Calculated properties

Q: What does SCAN+rVV10 give for the (100) surface of Ga3AlP3As (space group Pmm2) (9.7 Å film)?
A: The calculated direct gap E_g,dir is 1.626 eV.

Q: What does r2SCAN meta-GGA give for the monoclinic Ba8CuGa2(110) surface (space group C2/m) (10.8 Å thick film)?
A: The N(E) within ~0.2 eV of E_F is 1.177 states/eV per atom.

Q: What does HSE06 hybrid DFT give for the orthorhombic Ru4Ni(001) surface (space group Immm) (13.1 Å thick film)?
A: The vacuum work function is 4.33 eV.

Q: What does N12 give for monoclinic SnGeSeTe (space group Cc) (remark: doubtful: it includes the strain energy of another functional's geometry)?
A: The formation energy is -0.20 eV per atom.

Q: What does BEEF-vdW give for monoclinic Bi6O3GeS5 (space group Cm) (dopants close together) (remark: doubtful: it includes the strain energy of another functional's geometry)?
A: The E(pair) − E(isolated defects) is -1.363 eV.

Task: estimate the HSE06 hybrid DFT result for CaMgBi2 (space group P4/nmm).
Answer: calculated E_g 0.00 eV

Task: estimate the GAM result for MnCoGe (space group Pnma).
Answer: spin polarisation near the Fermi level -24.93 % and highest spin magnetic moment among all atomic sites 3.454 μB
Measurements on MnCoGe (Pnma) find an ordered moment of 3.54 μB (for Mn, 1.2 K, neutron powder diffraction).

Task: estimate the HSE06 hybrid DFT result for the (001) surface of AlSiP3 (space group Pnma) (9.1 Å film).
Answer: calculated direct gap E_g,dir 1.154 eV